When WMn<sub>3</sub>Si<sub>4</sub> in R3 is calculated with DFT-r2SCAN, the largest atomic moment is 2.52 μB, the magnetisation is 0.82 T, the size of the spin polarisation at Fermi level is 6 % and the lead of parallel spins over the best other order is 32 meV per magnetic atom.

We ran r2SCAN+rVV10 on KTa<sub>14</sub>Si<sub>14</sub>N<sub>35</sub> in P-6 (remark: the magnetic order is undecided) and found that its largest atomic moment is 0.08 μB, its magnetisation is 0.05 T and its size of the spin polarisation at Fermi level is 64 %.

We ran DFT-r2SCAN on MoSi62Sb in R3m (remark: the magnetic order is undecided) and found that its largest atomic moment is 0.67 μB, its magnetisation is 0.01 T and its lead of parallel spins over the best other order is 3 meV per magnetic atom.

We ran r2SCAN+U on wolframite-type NiMoO<sub>4</sub> and found that its largest atomic moment is 1.69 μB, its magnetisation is 0.00 T and its lead of parallel spins over the best other order is -10 meV per magnetic atom. In the lab, NiMoO4 (C2/m) shows an ordered moment of 1.45 μB (for Ni, 1.5 K, neutron powder diffraction).

When Sr<sub>5</sub>Cu<sub>12</sub>ZrSi<sub>6</sub>Se<sub>24</sub> in C2 is calculated with r2SCANh (remark: the magnetic order is undecided), the largest atomic moment is 1.08 μB and the magnetisation is 0.02 T.

We ran r2SCAN+U on HgNi<sub>15</sub>TiSi<sub>7</sub>O<sub>32</sub> in Cm and found that its largest atomic moment is 1.71 μB, its magnetisation is 0.00 T and its lead of parallel spins over the best other order is -3 meV per magnetic atom.

When Zn4Fe2O7 in P2/m is calculated with r2SCAN+U, the largest atomic moment is 3.72 μB, the magnetisation is 0.00 T and the lead of parallel spins over the best other order is -157 meV per magnetic atom.

When Ir<sub>8</sub>Ge<sub>7</sub>B in Pm is calculated with DFT-r2SCAN (remark: the magnetic order is undecided), the largest atomic moment is 0.17 μB, the magnetisation is 0.00 T, the size of the spin polarisation at Fermi level is 0.00 % and the lead of parallel spins over the best other order is -2 meV per magnetic atom.